First-principles data

crystal	space group	system	experimental value	functional	remark	result
ordered In0.5Ga0.5Se	R3m, #160	2D sheet, 3-layer slab	-	PBE+D3(BJ)	-	mean NN distance 2.573 angstrom; thickness between the outermost atoms 21.40 angstrom; average interlayer spacing 8.140 angstrom
CoNiSi4	P4/mmm	Al substituting for Si, under -1% of biaxial strain in the (001) plane, 1 in 16	-	optB88-vdW	doubtful: it includes the strain energy of another functional's geometry	energy of substitution -0.43 eV
Nb2W2SSe7	Pm	-	-	r²SCAN+D3(BJ)	-	unit-cell edge length a 5.820 angstrom; b 3.358 angstrom; c-axis length 12.87 angstrom; angle β between the conventional lattice vectors a and c 90.13 degrees
SnHf3S5Se2Te	Cm, #8	-	-	GGA-PBE	-	average distance from Sn to its 6 nearest neighbors 2.693 angstrom; average distance from Hf to its 6 nearest neighbors 2.649 angstrom
ordered In0.8Al0.2As0.4Sb0.6	Cm, #8	(010) surface plane, thickness t = 8.9 Å	-	GGA-PBEsol	-	conduction band minimum below the vacuum level 3.93 eV
Al2Ti	Cmmm, #65	(010) surface plane, thickness t = 6.0 Å	-	GGA-PBEsol	-	specific surface energy 1.75 J m⁻²
PtHfSe3Te	Pm, #6	2D sheet, 2-layer slab	-	r²SCAN+rVV10	doubtful	valence band maximum below the vacuum level 4.72 eV
4H-gallium selenide	-	-	GaSe (P63mc): band gap = 3.0 eV (film, 2 layers, 77 K, scanning tunnelling spectroscopy)	HSE06@PBE	-	calculated VBM–CBM gap 1.69 eV